hybrid DFT (HSE06) gives K2NaAuO in P4/mmm a mean atomic volume of 26.1 A^3/atom. r²SCAN+D3(BJ)-ATM predicts that Ba2CdIn2O6 in C2/m has a reciprocal of the direction-averaged inverse hole effective mass of 1.531 m_e. DFT (PBEsol) predicts that Be2SnSiP4 in I-4 (+3% biaxial strain in the (001) plane, other dimensions held) has a strain energy of 19.21 meV atom⁻¹ and a mean in-plane stress (negative in compression) of 5.373 GPa. hybrid DFT (HSE06) gives Tl2PbI4 in C2/m (remark: doubtful: it relaxed to a cell whose proportions differ from the given one's by over 8%) a calculated band gap of 2.83 eV. HSE06+D3 predicts that TeSe2 in C2 (-3% uniaxial strain along [010], other dimensions held) (remark: without LO-TO splitting) has a top zone-centre optical mode of 239 cm⁻¹. hybrid DFT (HSE06) gives Mg3Y in Pm-3m a calculated band gap of 0.00 eV. hybrid DFT (HSE06) predicts that Cu3Au-type Pt3Ti has a mean atomic volume of 14.9 A^3/atom. When it is measured, the volume is 14.80 Å³/atom (diffraction). evGW@r²SCAN predicts that CsInSe2 in C2/c has a calculated band gap of 3.98 eV. Experimentally, CsInSe2 (phase not stated) has a band gap of 2.81 eV. DFT (r2SCAN) gives Ba2FeAg in R3m (on the lattice of Ba2FeLi) a density of states within about 0.4 eV of the Fermi energy of 0.915 states/eV per atom and a highest spin moment of any atom of 3.228 Bohr magnetons. GAM predicts that V3W2 in Fmmm has a mean atomic volume of 14.4 A^3/atom. PET-OMat-S (machine-learned potential) predicts that In2GaP2Sb in I-4m2 (at 1 GPa) has a mean atomic volume of 27.0 A^3/atom. DFT-LDA predicts that Mg2TeS in Cm has a mean atomic volume of 27.0 A^3/atom. DFT (r2SCAN) gives Li2RbPS4 in I-42m a calculated band gap of 2.86 eV. DD-PBE0 predicts that BaS2 in I4/mcm has a calculated smallest direct gap of 2.959 eV. r²SCAN+rVV10 predicts that Ge2S3Se in Pm (remark: without LO-TO splitting) has a top zone-centre optical mode of 380 cm⁻¹. N12 predicts that CaRu2Ge2 in I4/mmm has a mean atomic volume of 17.6 A^3/atom.